Calculated properties

CsAuF6 (cesium hexafluoroaurate) (R-3)
functional: DFT (r2SCAN)
computed band gap: 2.94 eV

Fe2CoGe (P4/mmm), -0.5% biaxial strain in the (100) plane
functional: DFT (r2SCAN)
c-axis length: 3.739 Å
density: 8.285 g/cm^3
avg. NN distance r_NN: 2.554 Å
distance from iron to the closest atom in its first coordination shell: 2.554 Å
longest Fe–X distance (X = first-shell neighbor): 2.606 Å
ε_⊥ (normal to the (100) plane): 0.573 %

AlZnMoTi (Pmmm), constrained to the TiMoAuAl lattice
functional: DFT (r2SCAN)
electron-phonon coupling strength λ: 0.336
electron MFP at 300 K: 8.010 nm

BeZn4Se5 (I-4m2)
functional: DFT-PBEsol
static relative permittivity: 9.8

Au2Ti (I4/mmm)
functional: DFT (LDA)
net spin moment: 0.00 μB/atom

BaNa4P2 (R-3m)
functional: TASK
harmonic mean of the directional hole effective masses: 1.013 m0

MoTi4Nb3 (P4/mmm)
functional: hybrid DFT (HSE06)
remark: doubtful: it includes the strain energy of another functional's geometry
E_f: 0.12 eV atom⁻¹

WCaSr2O6 (C2/m)
functional: DFT (r2SCAN)
E_f: -3.05 eV atom⁻¹

Ga2Cu2S5 (P-3m1)
functional: r2SCAN+rVV10
E_f: -0.58 eV atom⁻¹

KAgZnS2 (P2/c)
functional: r2SCAN+D4+SOC
E_f: -0.89 eV atom⁻¹

PtNbTa2 (Fm-3m)
functional: TPSS
E_f: -0.26 eV atom⁻¹

GaAl3C2O2 (Fmm2), under uniaxial strain of +0.8% in the [010] direction
functional: SCAN+rVV10
energy relative to the unstrained structure: 0.521 meV per atom
uniaxial normal stress (compression negative): 1.814 GPa

Mo2TaVC4 (R-3m)
functional: MACE-MPA-0 (machine-learned potential)
remark: without LO-TO splitting
highest phonon wavenumber at q = 0 (without LO–TO splitting): 621 1/cm

HfAl2SrO6 (R3)
functional: DFT (r2SCAN)
remark: doubtful
harmonic mean of the directional hole effective masses: 1.765 m0

Zn3CdSeTe3 (Amm2)
functional: PBEsol+D3(BJ)
remark: without LO-TO splitting
highest phonon wavenumber at q = 0 (without LO–TO splitting): 210 1/cm

PtHfSi (P63mc)
functional: DFT (r2SCAN)
atomic volume: 16.9 A^3/atom
observed: PtHfSi (Pnma): volume 15.91 Å³/atom (diffraction)